Calculated properties

B2 NiAl | PET-OMat-S (machine-learned potential) | bulk modulus B_0: 158 GPa [expt.: bulk modulus = 158 GPa]
chalcopyrite MgSiP2 | PW91 | bulk modulus B_0: 70 GPa
TiVO4 (Pc) | PET-OMat-S (machine-learned potential) | bulk modulus B_0: 172 GPa
CuNi7 (Fm-3m, No. 225) | DFT-r2SCAN | bulk modulus B_0: 212 GPa